| Formula | Symmetry | System | observed | Functional | Computed largest eigenvalue gap in the neighborhood of the Fermi level [eV] | Computed E_LUMO − E_HOMO [eV] |
|---|---|---|---|---|---|---|
| Ge2Si | Pmn21 | Sb substituting for Ge (next to 3 Ge and 1 Si), 1 in 16 | - | DFT (LDA) | 0.271 | 0.000 |
| chalcopyrite CuAlSe2 | - | Cl_Se defect, 1/16 substitution | undoped CuAlSe2 (I-42d): band gap 2.67 eV (295 K) | DFT-PBEsol | 0.641 | 0.000 |
| W2Mo2S5Se3 | P3m1 | neutral W-on-Mo antisite (site 1 of 2), 36-atom cell | - | PBE+D3(BJ) | 0.425 | 0.425 |
| NaYS2 | R-3m | neutral Y_Na defect, supercell of 28 atoms | NaYS2 (R-3m): band gap 4.01 eV (doped, band edge in photoluminescence excitation) | DFT-r2SCAN | 2.424 | 0.000 |